Calculated properties

Experimentally, Mg3Sb2 (α, P-3m1) at ambient pressure has a band gap of 0.82 eV (298 K). When magnesium antimonide (Mg$_3$Sb$_2$) [P-3m1, trigonal] (at a pressure of 2 GPa) is calculated with GW (G0W0 from PBE), the computed band-gap energy is 0.51 eV.
Experiment gives Be (P63/mmc) at ambient pressure a band gap of 0 eV (a metal, no gap). We ran r²SCAN+D4 on Be [P63/mmc] (at 6 GPa) and found that its computed band-gap energy is 0.00 eV.
When CdS (P63mc) is measured, the band gap is 2.42 eV (hexagonal). We ran DFT (PBE) on wurtzite CdS [P63mc] and found that its computed band-gap energy is 1.07 eV.
We ran r²SCAN+rVV10 on brucite MgH2O2 [P-3m1] (+3% biaxial strain in the (0001) plane, other dimensions held) and found that its computed band-gap energy is 4.96 eV.
When magnesium plumbide (Mg$_2$Pb) [Fm-3m, cubic] is calculated with LAK, the computed band-gap energy is 0.00 eV.
When SiO2 (hexagonal, P3121) is measured, the band gap is 8.9 eV (direct). When beta-cristobalite silica [I-42d, tetragonal] is calculated with r2SCAN meta-GGA, the computed band-gap energy is 6.53 eV.
We ran WC on GaBPSb [P3m1, trigonal] and found that its computed band-gap energy is 0.56 eV.
Measurements on TiAl3 (phase not stated) find a band gap of 0 eV (metallic, no gap). We ran RPBE on D022 titanium trialuminide [I4/mmm, tetragonal] and found that its computed band-gap energy is 0.00 eV.
Measurements on Mg0.5Zn0.5O (alloy) find a band gap of 4.5 eV (film). We ran GW (G0W0 from PBE) on ordered Mg$_{0.5}$Zn$_{0.5}$O [P-6m2, hexagonal] and found that its computed band-gap energy is 3.01 eV.
When L12 ZrIr$_3$ (+3% (001) biaxial strain) is calculated with revPBE, the computed band-gap energy is 0.00 eV.
We ran r2SCAN meta-GGA on sodium azide (NaN$_3$) [R-3m, rhombohedral] (at a pressure of 5 GPa) and found that its computed band-gap energy is 4.16 eV.
We ran LAK on TaAl2 [I4/mmm] and found that its computed band-gap energy is 0.00 eV.
Experimentally, SnO2 (P42/mnm) has a band gap of 3.6 eV (n-type). We ran GW (G0W0 from PBE) on rutile tin dioxide (relaxed from the rutile structure) and found that its computed band-gap energy is 2.22 eV.
When matlockite-type PbFBr is calculated with HSE06 hybrid DFT, the computed band-gap energy is 3.54 eV.
As measured, Ga2O3 (R-3c) has a band gap of 5.1 eV (α, corundum). When corundum-type gallium oxide is calculated with PBE0@PBE, the computed band-gap energy is 5.13 eV.
In the lab, ZnS (F-43m) shows a band gap of 3.54 eV (zincblende, 300 K, direct). When zincblende zinc sulfide is calculated with DFT (PBE), the computed band-gap energy is 2.02 eV.
As measured, GaAs (F-43m) has a band gap of 1.43 eV (zincblende). We ran HSE06@PBE on gallium arsenide (GaAs) and found that its computed band-gap energy is 1.25 eV.
Measurements on AlCu (body-centered orthorhombic) find a band gap of 0 eV (metallic, no gap). We ran RPBE on AlCu [P-6m2, hexagonal] and found that its computed band-gap energy is 0.00 eV.
Measurements on BeSe (adamantine, F-43m) at ambient pressure find a band gap of 4.3 eV (300 K). We ran TASK on B3 beryllium selenide (at a pressure of 3 GPa) and found that its computed band-gap energy is 3.82 eV.
We ran HSE06 hybrid DFT on CuMgAs [P4/nmm, tetragonal] and found that its computed band-gap energy is 0.00 eV.
When lithium zirconium nitride (Li$_2$ZrN$_2$) [P-3m1, trigonal] (+1.6% (0001) biaxial strain) is calculated with GW (G0W0 from PBEsol), the computed band-gap energy is 2.77 eV.
As measured, ScNiSb (F-43m) has a band gap of 0.38 eV (Arrhenius fit of resistivity). We ran HSE06 hybrid DFT on half-Heusler ScNiSb and found that its computed band-gap energy is 0.40 eV.
When ordered Zr$_{0.5}$Ti$_{0.5}$N [R-3m, rhombohedral] is calculated with DFT (PBEsol), the computed band-gap energy is 0.00 eV.
We ran DFT (PBE) on potassium dichloroargentate (KAgCl$_2$) [P4/mmm, tetragonal] and found that its computed band-gap energy is 1.48 eV.
We ran DFT (PBEsol) on Mo$_2$IrCu [P4mm, tetragonal] and found that its computed band-gap energy is 0.00 eV.
Experiment gives RbBr (rocksalt, Fm-3m) at ambient pressure a band gap of 7.4 eV. When rocksalt rubidium bromide [Fm-3m, cubic] (at a pressure of 4.5 GPa) is calculated with DFT (PBEsol), the computed band-gap energy is 4.72 eV.
Experiment gives Nb3Au (Pm-3n) a band gap of 0 eV (a metal, no gap). We ran PBE+rVV10L on Nb3Au [Pm-3n] and found that its computed band-gap energy is 0.00 eV.
Experiment gives unstrained MgO (Fm-3m) a band gap of 7.8 eV. We ran GW (G0W0 from PBE) on magnesium oxide (MgO) (-1.2% (001) biaxial strain) and found that its computed band-gap energy is 7.32 eV.
When ordered Al$_{0.75}$Ga$_{0.25}$P [P-43m, cubic] is calculated with HSE06 hybrid DFT, the computed band-gap energy is 2.31 eV.
We ran PBE0 on TiSiC$_2$ [R3m, rhombohedral] (-1% (0001) biaxial strain) and found that its computed band-gap energy is 2.72 eV.
We ran HSE06@PBE on CaMg$_2$SbAs [P3m1, trigonal] ((1+1) SL) and found that its computed band-gap energy is 1.65 eV.
We ran DFT (PBEsol) on SrCaZnN$_2$ [Cmcm, orthorhombic] and found that its computed band-gap energy is 0.84 eV.